Calculated properties

| crystal | space group | functional | incompressibility [GPa] | experiment |
|---|---|---|---|---|
| rocksalt hafnium(III) nitride | Fm$\bar{3}$m | r2SCAN | 283 | bulk modulus 260 GPa |
| tetragonal Cu$_{2}$PSe$_{4}$ | I$\bar{4}$2m | PBEsol | 39 | - |
| trigonal BaCaPt$_{2}$Ga$_{2}$ | P$\bar{3}$m1 | PBEsol | 69 | - |
| tetragonal BaAgCuSb$_{2}$ | P4/nmm | PBEsol | 66 | - |
| tetragonal TiNbAu$_{8}$ | P4/m | SevenNet-l3i5 (machine-learned potential) | 148 | - |
| AgZnCdTlS4 | I-4 | MACE-MPA-0 (machine-learned potential) | 49 | - |
| tetragonal Ba$_{2}$Ag$_{3}$Se$_{2}$S$_{2}$ | I4/mmm | PBEsol | 49 | - |
| In4AlGaF12 | C2/m | PET-MAD-S 1.6 (machine-learned potential) | 62 | - |
| orthorhombic MnAgIn$_{2}$Se$_{2}$S$_{2}$ | Fmm2 | MACE-MPA-0 (machine-learned potential) | 41 | - |
| cubic Ge$_{4}$TeSe$_{3}$ | Pm$\bar{3}$m | LDA | 68 | Ge4TeSe3 (alloy, P63mc): bulk modulus 20 GPa (synchrotron powder XRD in a diamond anvil cell) |
| monoclinic Sc$_{2}$VFeO$_{6}$ | P2$_{1}$/c | MACE-MPA-0 (machine-learned potential) | 153 | - |
| tetragonal CuBS$_{2}$ | I$\bar{4}$2d | r2SCAN | 123 | - |